First-principles data

ruthenium monosilicide (RuSi) (space group No. 216) by HSE06 -> theoretical band gap 0.58 eV [experiment: RuSi (P213): band gap 0.31 eV (activated resistivity)]
MnCuAl (space group P4/nmm) by HSE12 -> theoretical band gap 0.00 eV
K2CaCl4 (space group No. 12), (010) in-plane biaxial strain of -1% by r²SCAN+D4 -> theoretical band gap 5.77 eV
Hf2ZrSe4S2 (space group Cm) by DSH -> theoretical band gap 1.41 eV
BAl2N3 (space group No. 9), (100) in-plane biaxial strain of +1% by HSE06 -> theoretical band gap 4.18 eV
SrPt3In2 (space group No. 191), keeping the SrPt3Al2 lattice by r²SCAN -> theoretical band gap 0.00 eV
GaAsO3 (space group No. 160) by HSE06 -> theoretical band gap 4.42 eV
TaPt8 (space group No. 139), +1.6% [100] uniaxial strain by PBEsol -> theoretical band gap 0.00 eV
AlB3N4 (space group No. 115), +1.5% [110] uniaxial strain by GLLB-SC -> theoretical band gap 5.54 eV
calcium metaniobate (CaNb2O6) (space group No. 12), (001) in-plane biaxial strain of +0.5% by HSEsol -> theoretical band gap 5.30 eV
antifluorite lithium oxide, (110) in-plane biaxial strain of -4.5% by HSE06 -> theoretical band gap 6.64 eV [experiment: unstrained Li2O (Fm-3m): band gap 8.0 eV (single crystal)]
YSc2InN4 (space group No. 119) by EV93 -> theoretical band gap 0.99 eV
Cd2BaP2 (space group No. 139) by HSE06 -> theoretical band gap 0.70 eV [experiment: Cd2BaP2 (P-3m1): band gap 1.46 eV (powder, photoluminescence)]
Ca2CN2BrI (space group No. 8) by HSE06 -> theoretical band gap 4.88 eV
CdZnSi2SbP3 (space group P1), at 8 GPa by GLLB-SC -> theoretical band gap 1.53 eV
Zn2Cu (space group No. 129), (001) in-plane biaxial strain of -2.4% by PBEsol -> theoretical band gap 0.00 eV
KTlS (space group No. 156), keeping the RbTlS lattice by LDA -> theoretical band gap 1.45 eV
Hf2CdN (space group No. 63) by HSE06 -> theoretical band gap 0.00 eV
Ag2VPO6 (space group C2/m), at 6 GPa by HSE06 -> theoretical band gap 3.17 eV
Zr6Nb (space group No. 148) by BLYP -> theoretical band gap 0.00 eV
CaSnSeO6 (space group No. 149) by DD-RSH-CAM -> theoretical band gap 6.25 eV
Mg2PbSiSb4 (space group I-4), +0.8% biaxial strain in the (001) plane by r²SCAN -> theoretical band gap 0.35 eV
CrRh2 (space group No. 194), (11-20) in-plane biaxial strain of +1% by HSE06 -> theoretical band gap 0.00 eV
Pd5SiP (space group No. 123) by PBEsol -> theoretical band gap 0.00 eV
alumina (Al2O3) (space group No. 36) by DD-r²SCANH -> theoretical band gap 8.43 eV [experiment: Al2O3 (hR10, R-3c): band gap 8.7 eV (ceramic, >99% purity)]
ZnMoN2 (space group P63mc) by HSE06 (remark: doubtful) -> theoretical band gap 0.48 eV
IrCu2Al3 (space group No. 65) by r²SCAN -> theoretical band gap 0.00 eV
W2SSe3 (space group No. 2) by HSEsol -> theoretical band gap 0.00 eV
Ta2HfNbC2 (space group No. 2) by LDA -> theoretical band gap 0.00 eV
In2PbBr6 (space group No. 146) by rSCAN -> theoretical band gap 2.37 eV
Sn2STe3 (space group No. 8) by r²SCAN -> theoretical band gap 0.27 eV
Ca2SbI (space group No. 166) by HSE06 -> theoretical band gap 1.87 eV